Computed values

Calculations on hexagonal lanthanum bromide [P63/m] with HSE06 yield a volume of 31.7 Å³ per atom. As measured, LaBr3 (P63/m) has a volume of 30.98 Å³/atom (diffraction).

With HSE06, we obtain for Co2MnGe [Fm-3m] a volume of 12.7 Å³ per atom.

With vdW-DF-cx, we obtain for L10 iron platinum [P4/mmm] a longitudinal speed of sound of 4.90 km/s, a transverse speed of sound of 2.67 km/s and a Debye temperature of 370 K. Experiment gives FePt (L1_0, P4/mmm) a Debye temperature of 340 K (correlated Debye model).

With revPBE, we obtain for CaCl2-type calcium bromide [Pnnm] a formation energy of -2.02 eV per atom. When CaBr2 (Pnnm) is measured, the formation enthalpy is -683.3 kJ/mol (298 K).

With BEEF-vdW, we obtain for Al20V2La [Fd-3m] a longitudinal speed of sound of 7.23 km/s, a transverse speed of sound of 4.32 km/s and a Debye temperature of 556 K. Measurements on Al20V2La (Fd-3m) find a Debye temperature of 430 K (CeCr2Al20-type cubic, powder, calorimetric, heat capacity).

Calculations on cobalt(II) bromide [P-3m1] with r2SCANh yield a spin moment of Co of 2.65 μB. When it is measured, the ordered moment is 2.86 μB (for Co, 4.2 K).

Calculations on Sn4Ba8S15 [Pca21] with revPBE+D3 yield a volume of 28.1 Å³ per atom.

Calculations on clausthalite (lead selenide) with LAK yield a bulk modulus of 46 GPa. When it is measured, the bulk modulus is 47.9 GPa (rock salt, 298 K, high-pressure neutron powder diffraction).

With DD-RSH-CAM with spin-orbit coupling, we obtain for monazite lanthanum phosphate (geometry: r2SCAN) a calculated band gap of 9.53 eV. Experimentally, it has a band gap of 8.7 eV.

Calculations on zinc-blende HgSe [F-43m] with vdW-DF2 yield a formation energy of 0.00 eV per atom. When it is measured, the formation enthalpy is -57 kJ/mol (α, 298.15 K, third-law evaluation, uncertainty 20, torsion-effusion vapour pressure).

Calculations on c-zirconia with rVV10 yield a TO phonon at Γ of 230 cm⁻¹. In the lab, ZrO2 (Fm-3m) shows a zone-centre TO phonon of 354 cm⁻¹ (fluorite).

Calculations on wolframite InTaO4 [P2/c] with optB86b-vdW yield an elastic constant C33 of 289 GPa, an elastic constant C44 of 74.2 GPa and an elastic constant C66 of 70.9 GPa.

With r2SCAN, we obtain for RhLa [Cmcm] a volume of 23.6 Å³ per atom.

Calculations on HoN [Fm-3m] with B3LYP yield a formation energy of -1.89 eV per atom. When it is measured, the formation enthalpy is -356 kJ/mol, or -1.84 eV/atom (rock salt).

Calculations on cadmium telluride with r2SCAN+D3 yield an electronic permittivity of 7.49. Experimentally, it has an electronic permittivity of 7.1 (zincblende, 300 K).

Calculations on europium oxysulfate [C2/c] with revPBE+D3 yield a calculated band gap of 0.00 eV.